Calculated properties

We ran r2SCAN on orthorhombic Gd2S5Sn (space group Pbam) (remark: without LO-TO splitting) and found that its ω_max(Γ) is 341 cm⁻¹.

When monoclinic Al2La3O9V (space group C2/m) is calculated with r2SCAN+U (remark: has imaginary modes; without LO-TO splitting), the ω_max(Γ) is 803 cm⁻¹.

When SrPdCl6 (space group R-3m) is calculated with r2SCAN+rVV10 (remark: has imaginary modes; without LO-TO splitting), the ω_max(Γ) is 331 cm⁻¹.

When xifengite (Fe5Si3) is calculated with r2SCAN (remark: has imaginary modes; without LO-TO splitting), the ω_max(Γ) is 476 cm⁻¹.

When hexagonal CN2Sn (space group P6_3/mmc) is calculated with r2SCAN (remark: has imaginary modes; without LO-TO splitting), the ω_max(Γ) is 2138 cm⁻¹.

We ran r2SCAN on monoclinic Ca2HoO6Ta (space group P2_1/c) (remark: without LO-TO splitting) and found that its ω_max(Γ) is 794 cm⁻¹.

When La3PdO6 (space group R-3) is calculated with r2SCAN (remark: without LO-TO splitting), the ω_max(Γ) is 544 cm⁻¹.

When Mn5B6 (space group Cmmm) is calculated with r2SCAN (remark: without LO-TO splitting), the ω_max(Γ) is 885 cm⁻¹.

When hexagonal As3LaMg3 (space group P6_3/mmc) is calculated with r2SCAN+rVV10 (remark: has imaginary modes; without LO-TO splitting), the ω_max(Γ) is 358 cm⁻¹.

When α-LiNOSi is calculated with r2SCAN (remark: without LO-TO splitting), the ω_max(Γ) is 1051 cm⁻¹.

As measured, ZnO (P63mc) has a highest zone-centre phonon of 551.7 cm⁻¹ (single crystal, 10 K, inelastic neutron scattering). We ran r2SCAN on zinc-blende ZnO (remark: without LO-TO splitting) and found that its ω_max(Γ) is 391 cm⁻¹.

When CrB-type niobium monoboride (space group Cmcm) is calculated with r2SCAN (remark: without LO-TO splitting), the ω_max(Γ) is 603 cm⁻¹.

We ran r2SCAN+rVV10 on triclinic UH4C8O6 (space group P-1) (remark: without LO-TO splitting) and found that its ω_max(Γ) is 3204 cm⁻¹.

We ran r2SCAN on rhombohedral lithium titanium phosphate (LiTi2(PO4)3) (space group R-3c) (remark: without LO-TO splitting) and found that its ω_max(Γ) is 1216 cm⁻¹.

We ran r2SCAN+rVV10 on gypsum (CaSO4·2H2O) (remark: without LO-TO splitting) and found that its ω_max(Γ) is 3628 cm⁻¹.

When hexagonal praseodymium hydroxide is calculated with r2SCAN (remark: without LO-TO splitting), the ω_max(Γ) is 3801 cm⁻¹.